First-principles data

Experiment gives Mo5Si3 (I4/mcm) a volume of 14.17 Å³/atom (diffraction). PBE predicts that pentamolybdenum trisilicide (P6_3/mcm, hexagonal) has a volume of 15 Å³/atom.

SevenNet-l3i5 (machine-learned potential) gives InCuSe (Cmme, orthorhombic) a lowest optical phonon at the zone centre (negative if imaginary) of -26.86 cm⁻¹.

Experimentally, MoSi2 (I4/mmm) has a Young's modulus of 440 GPa (at room temperature). Experimentally, MoSi2 (tetragonal, I4/mmm) has a shear modulus of 164.8 GPa (about 95% dense, 5.991 g/cc). PET-OMAD-S (machine-learned potential) predicts that β-molybdenum disilicide has a shear modulus (Hill average) of 133.3 GPa, a Young's modulus (Hill average) of 327.6 GPa, an elastic constant C11 of 385.4 GPa, an elastic constant C12 of 81.39 GPa, an elastic constant C13 of 129.3 GPa and an elastic constant C33 of 364.1 GPa.

MACE-MPA-0 (machine-learned potential) predicts that Ag5InSbO6 (P312, trigonal) has a shear modulus (Hill average) of 28.03 GPa, a Young's modulus (Hill average) of 77.55 GPa, an elastic constant C11 of 151.3 GPa, an elastic constant C12 of 82.97 GPa, an elastic constant C13 of 83.88 GPa and an elastic constant C33 of 203.4 GPa.

PBE gives WMoO6 (P42_12, tetragonal) (remark: doubtful: it includes the strain energy of another functional's geometry) an energy of formation of -2.0 eV/atom.

r²SCAN predicts that Ti3MoAl8 (Amm2, orthorhombic) has an energy of formation of -0.4 eV/atom.

SCAN predicts that ScGaAl2N4 (P4/mmm) has a theoretical smallest direct gap of 1.221 eV.

PBEsol predicts that Sn5Ge11 (Pmm2, orthorhombic) has a volume of 26 Å³/atom.

MACE-MPA-0 (machine-learned potential) predicts that Ba3GeSe4 (Pm-3m, cubic) (constrained to the Ba3GeS4 lattice) (remark: without LO-TO splitting) has a top optical phonon of 163 cm-1.

In experiments on PbSe (Fm-3m), the volume is 28.67 Å³/atom (298 K, diffraction). rVV10 predicts that rock-salt lead selenide (Fm-3m, cubic) has a volume of 30 Å³/atom.

PET-OMat-S (machine-learned potential) predicts that TiCo3Al2 (P-3m1, trigonal) has a shear modulus (Hill average) of 71.72 GPa, a Young's modulus (Hill average) of 189.3 GPa, an elastic constant C11 of 303.5 GPa, an elastic constant C12 of 127.2 GPa, an elastic constant C13 of 97.24 GPa and an elastic constant C33 of 324.0 GPa.

GFN1-xTB (tight binding) gives Sn2GeSi2 (R3m, rhombohedral) (under biaxial strain of -1% in the (0001) plane) a volume of 26 Å³/atom.